r2SCAN+rVV10 run on K3BP2 in I4/mmm finished: B_0 = 25 GPa
DFT-r2SCAN run on LiMgB in P63/mmc finished: B_0 = 45 GPa
DFT-r2SCAN run on CuVS3 in Pnma finished: B_0 = 51 GPa
DFT-r2SCAN run on FeCoAs in P-62m finished: B_0 = 161 GPa
DFT-r2SCAN run on BaAgBi in P63/mmc finished: B_0 = 38 GPa
r2SCAN+rVV10 run on BiIn2Te2 in R-3m finished: B_0 = 25 GPa
DFT-PBE run on costibite CoSbS finished: B_0 = 113 GPa
DFT-r2SCAN run on LaNi in Cmcm finished: B_0 = 54 GPa
DFT-r2SCAN run on 2H-LiTaSe2 in P63/mmc finished: B_0 = 75 GPa
DFT-PBE run on EuRu4B4 in P42/n finished: B_0 = 217 GPa
DFT-r2SCAN run on MoBeB in P-6m2 finished: B_0 = 263 GPa
r2SCAN+U run on CuCrO2 in P63/mmc finished: B_0 = 174 GPa; vs experimental value: CuCrO2 (R-3m): bulk modulus = 156.7 GPa (powder, high-pressure X-ray diffraction)